{"formula": "ZrTi₃O₈", "sg": "No. 47", "xc": "r²SCAN", "density [g/cm³]": 4.530, "mean distance to the nearest neighbour [Å]": 1.973, "lattice constant a [Å]": 3.046, "lattice constant b [Å]": 6.593, "lattice constant c [Å]": 6.621, "mean distance from the Zr site to its 6 nearest neighbours [Å]": 2.059}
{"formula": "Be5Pd", "sg": "F-43m", "case": "-0.5% biaxial strain in the (110) plane", "xc": "GGA-PBE", "density [g/cm³]": 4.721, "mean distance to the nearest neighbour [Å]": 2.227, "shortest distance from Be to its first shell of neighbours [Å]": 2.105, "longest distance from Be to its first shell of neighbours [Å]": 2.592, "strain normal to the (110) plane [%]": 0.182, "measured": "unstrained Be5Pd (phase not stated): density 4.67 g/cm³ (X-ray density)"}
{"formula": "NaGaSeTe", "sg": "No. 160", "xc": "PBE+D3(BJ)", "density [g/cm³]": 4.571, "mean distance to the nearest neighbour [Å]": 2.748, "lattice constant a [Å]": 3.658, "lattice constant c [Å]": 28.15, "mean distance from the Na site to its 4 nearest neighbours [Å]": 3.073}
{"formula": "Heusler CuRh₂Sn", "xc": "GGA-PBE", "density [g/cm³]": 10.72, "mean distance to the nearest neighbour [Å]": 2.692, "lattice constant a [Å]": 6.218, "mean distance from the Cu site to its 8 nearest neighbours [Å]": 2.692, "measured": "a = 6.146 Å (Heusler)"}
{"formula": "TaHfC", "sg": "No. 156", "xc": "r²SCAN", "density [g/cm³]": 13.80, "mean distance to the nearest neighbour [Å]": 2.225, "lattice constant a [Å]": 3.177, "lattice constant c [Å]": 5.112, "mean distance from the Hf site to its 3 nearest neighbours [Å]": 2.275}
{"formula": "SbVCl4I4", "sg": "Pmmm", "xc": "PBE+D3(BJ)", "density [g/cm³]": 4.517, "mean distance to the nearest neighbour [Å]": 2.559, "lattice constant a [Å]": 3.960, "lattice constant b [Å]": 8.109, "lattice constant c [Å]": 9.412, "mean distance from the V site to its 2 nearest neighbours [Å]": 2.232}
{"formula": "Cs₂PtC₂", "sg": "No. 164", "xc": "r²SCAN", "density [g/cm³]": 5.505, "mean distance to the nearest neighbour [Å]": 2.233, "lattice constant a [Å]": 5.692, "lattice constant c [Å]": 5.212, "mean distance from the Cs site to its 3 nearest neighbours [Å]": 3.330, "measured": "a = 5.63, c = 5.229 Å (diffraction)"}
{"formula": "HfNiGe", "sg": "No. 216", "case": "ε_biax = -1% in the (001) plane", "xc": "GGA-PBEsol", "density [g/cm³]": 10.77, "mean distance to the nearest neighbour [Å]": 2.494, "shortest distance from Hf to its first shell of neighbours [Å]": 2.494, "longest distance from Hf to its first shell of neighbours [Å]": 2.494, "strain normal to the (001) plane [%]": 0.764}
{"formula": "NiAl₂", "sg": "No. 164", "xc": "GGA-PBEsol", "density [g/cm³]": 4.628, "mean distance to the nearest neighbour [Å]": 2.452, "lattice constant a [Å]": 2.776, "lattice constant c [Å]": 6.055, "mean distance from the Ni site to its 6 nearest neighbours [Å]": 2.452}
{"formula": "HgGaSeTe", "sg": "No. 123", "xc": "GGA-PBE", "density [g/cm³]": 7.798, "mean distance to the nearest neighbour [Å]": 2.930, "lattice constant a [Å]": 4.163, "lattice constant c [Å]": 5.860, "mean distance from the Hg site to its 6 nearest neighbours [Å]": 2.939}
{"formula": "GdV₂Ge₂", "sg": "No. 139", "xc": "GGA-PBE", "density [g/cm³]": 7.564, "mean distance to the nearest neighbour [Å]": 2.639, "lattice constant a [Å]": 3.906, "lattice constant c [Å]": 11.64, "mean distance from the V site to its 4 nearest neighbours [Å]": 2.536}
{"formula": "MAB phase Mo2AlB2", "sg": "Cmmm", "xc": "GGA-PBEsol", "density [g/cm³]": 7.304, "mean distance to the nearest neighbour [Å]": 2.123, "lattice constant a [Å]": 3.058, "lattice constant b [Å]": 11.47, "lattice constant c [Å]": 3.118, "mean distance from the Mo site to its 6 nearest neighbours [Å]": 2.307, "measured": "a = 3.08, b = 11.57, c = 3.149 Å (powder XRD, on the paper's own axes)"}
{"formula": "indium monotelluride", "sg": "No. 194", "xc": "PBE+D3(BJ)", "density [g/cm³]": 5.682, "mean distance to the nearest neighbour [Å]": 2.825, "lattice constant a [Å]": 4.313, "lattice constant c [Å]": 17.59, "mean distance from the Te site to its 3 nearest neighbours [Å]": 2.860, "measured": "InTe (tetragonal, I4/mcm): density 6.29 g/cm³"}
{"formula": "YAlO3", "sg": "R3m", "xc": "GGA-PBEsol", "density [g/cm³]": 4.647, "mean distance to the nearest neighbour [Å]": 1.929, "lattice constant a [Å]": 3.418, "lattice constant c [Å]": 17.36, "mean distance from the Y site to its 6 nearest neighbours [Å]": 2.245, "measured": "YAlO3 (orthorhombic, Pnma): density 5.35 g/cm³ (single crystal, undoped)"}
{"formula": "SnTi₃O₈", "sg": "No. 156", "xc": "GGA-PBE", "density [g/cm³]": 2.084, "mean distance to the nearest neighbour [Å]": 1.821, "lattice constant a [Å]": 6.035, "lattice constant c [Å]": 9.860, "mean distance from the Sn site to its 4 nearest neighbours [Å]": 1.937}
{"formula": "HgMnTe₂", "sg": "No. 115", "xc": "GGA-PBE", "remark": "not the ground state", "density [g/cm³]": 6.217, "mean distance to the nearest neighbour [Å]": 2.775, "lattice constant a [Å]": 4.607, "lattice constant c [Å]": 6.426, "mean distance from the Mn site to its 4 nearest neighbours [Å]": 2.739}
{"formula": "HfV₃O₈", "sg": "No. 65", "xc": "GGA-PBE", "density [g/cm³]": 5.971, "mean distance to the nearest neighbour [Å]": 1.944, "lattice constant a [Å]": 6.526, "lattice constant b [Å]": 6.601, "lattice constant c [Å]": 5.932, "mean distance from the V site to its 6 nearest neighbours [Å]": 1.943}
{"formula": "Zr₃Si₃N₈", "sg": "No. 174", "xc": "GGA-PBEsol", "remark": "doubtful", "density [g/cm³]": 4.133}
{"formula": "Y₂Pt₂AsSb", "sg": "No. 160", "xc": "GGA-PBE", "density [g/cm³]": 9.137, "mean distance to the nearest neighbour [Å]": 2.794, "lattice constant a [Å]": 4.619, "lattice constant c [Å]": 22.57, "mean distance from the As site to its 4 nearest neighbours [Å]": 2.830}
{"formula": "AgTlSe₂", "sg": "No. 122", "xc": "GGA-PBEsol", "density [g/cm³]": 6.868, "mean distance to the nearest neighbour [Å]": 2.619, "lattice constant a [Å]": 6.095, "lattice constant c [Å]": 12.24, "shortest distance from Ag to another atom [Å]": 2.595}
{"formula": "zinc telluride", "sg": "No. 181", "xc": "GGA-PBEsol", "density [g/cm³]": 6.371, "mean distance to the nearest neighbour [Å]": 2.664, "lattice constant a [Å]": 4.266, "lattice constant c [Å]": 9.576, "mean distance from the Zn site to its 2 nearest neighbours [Å]": 2.664, "measured": "ZnTe (cubic, F-43m): density 5.636 g/cm³ (single crystal, 298 K)"}
{"formula": "CuGe", "sg": "No. 191", "xc": "GGA-PBE", "density [g/cm³]": 6.914, "mean distance to the nearest neighbour [Å]": 2.584, "lattice constant a [Å]": 5.189, "lattice constant c [Å]": 4.207, "mean distance from the Cu site to its 10 nearest neighbours [Å]": 2.590}
{"formula": "HZO", "sg": "No. 88", "xc": "GGA-PBEsol", "density [g/cm³]": 8.402, "mean distance to the nearest neighbour [Å]": 2.070, "lattice constant a [Å]": 5.056, "lattice constant c [Å]": 10.32, "shortest distance from Zr to another atom [Å]": 2.070}
{"formula": "MgCuTe2", "sg": "P3m1", "xc": "GGA-PBEsol", "density [g/cm³]": 5.005, "mean distance to the nearest neighbour [Å]": 2.604, "lattice constant a [Å]": 4.250, "lattice constant c [Å]": 21.82, "mean distance from the Cu site to its 4 nearest neighbours [Å]": 2.557}